| compound | symmetry | measured | method | volume per atom [A^3/atom] |
|---|---|---|---|---|
| dirhodium trioxide | R-3c, No. 167 | - | r²SCAN+rVV10 | 10.5 |
| Pb3O4 | P42/mbc | volume 18.20 Å³/atom (293 K, diffraction) | PBE | 19.8 |
| half-Heusler HoNiSb | - | volume 20.46 Å³/atom (diffraction) | r²SCANh | 20.6 |
| cubic rubidium calcium trifluoride | - | volume 17.56 Å³/atom (diffraction) | revPBE+D3 | 18.4 |
| cotunnite (lead dichloride) | Pnma, No. 62 | volume 25.91 Å³/atom (diffraction) | revPBE | 43.4 |
| dipotassium disilicate | Cc, No. 9 | volume 15.15 Å³/atom (150 K, diffraction) | PET-OMat (a learned potential that was trained on PBE), at its own relaxed structure and not DFT's | 16.1 |
| A15 Mo3Ga | - | volume 15.05 Å³/atom (45 K, diffraction) | r²SCAN0 | 14.7 |
| CeOs4P12 | Im-3, No. 204 | - | BLYP | 16.6 |